Simulation summary

C15 Al2Ca in Fd-3m, no. 227 was studied in rev-vdW-DF2, where its formation energy from the elements equals -0.37 eV atom⁻¹. Measurements on it find a formation enthalpy of -100 kJ/mol, or -0.346 eV/atom.
Fe2B2O5 in P-1 was studied in B3LYP, where its volume equals 10.4 Å^3/atom.
Within HSE06, corrected for spin-orbit coupling, the cesium bismuth selenide CsBi3Se5 in Pnma, no. 62 is found to have a computed direct gap Eg^dir of 1.03 eV.
KEuSiS4 in P21 was studied in HSE06+D3, where its computed direct gap Eg^dir equals 1.13 eV. As measured, KEuSiS4 (P21) has a band gap of 1.72 eV.
the cesium copper chloride Cs2CuCl4 in Pnma, no. 62 was studied in DFT-PBE, where its formation energy from the elements equals -1.43 eV atom⁻¹.
Within HSE06 with spin-orbit coupling, monoclinic GaTlSe2 (on the HSE06 structure) is found to have a computed Eg of 1.90 eV. Experimentally, GaTlSe2 (C2/c) has a band gap of 1.93 eV.
the lithium gallium sulfide LiGaS2 in Pna2_1, no. 33 was studied in vdW-DF3-opt2, where its length of lattice vector a equals 6.535 Å, its length of lattice vector b equals 7.827 Å and its lattice parameter c equals 6.246 Å. Experimentally, it has a = 6.519, b = 7.872, c = 6.238 Å (diffraction, on the paper's own axes).
tetragonal Mn2B in I4/mcm was studied in PBE0, where its formation energy from the elements equals 0.17 eV atom⁻¹. Experimentally, it has a formation enthalpy of -91.6 kJ/mol (tetragonal, 298 K).
tetragonal WSi2 was studied in rVV10, where its c33 equals 516 GPa, its c44 equals 194 GPa and its c66 equals 199 GPa. Experiment gives it a C33 of 552.3 GPa, a C44 of 211.6 GPa and a C66 of 217.5 GPa.
Within DFT-PBEsol, CuBaB2O5 in C2, no. 5 is found to have a volume of 13.0 Å^3/atom. Experiment gives CuBaB2O5 (C2) a volume of 13.04 Å³/atom (diffraction).
calcite-type FeBO3 was studied in revPBE+D3 (remark: D3 may have made this false; the highest of several in any direction), where its wavenumber of the LO mode at the zone centre equals 1261 cm⁻¹.
Within SCAN, IrSn2 in Fm-3m is found to have a volume of 21.0 Å^3/atom. In the lab, IrSn2 (Fm-3m) shows a volume of 21.22 Å³/atom (diffraction).
CdSc2S4 in Fd-3m (on the r2SCAN structure) was studied in G0W0 and the Wannier-Mott model, for the lowest exciton, which may be dark or indirect (remark: with the binding by the Wannier–Mott model), where its computed optical bandgap equals 2.40 eV. In the lab, it shows a band gap of 2.3 eV (spinel).
Within DFT (r2SCAN), rhombohedral CsGeBr3 is found to have a formation energy from the elements of -1.24 eV atom⁻¹.
Within B3LYP, marcasite-type OsSb2 is found to have a computed Eg of 1.24 eV. As measured, OsSb2 (Pnnm) has an optical gap of 0.21 eV (at 298 K, by diffuse reflectance).
Within r²SCAN+rVV10, vulcanite CuTe in Pmmn, no. 59 is found to have a vL of 2.69 km/s, a S-wave velocity VS of 1.52 km/s and a TD of 173 K.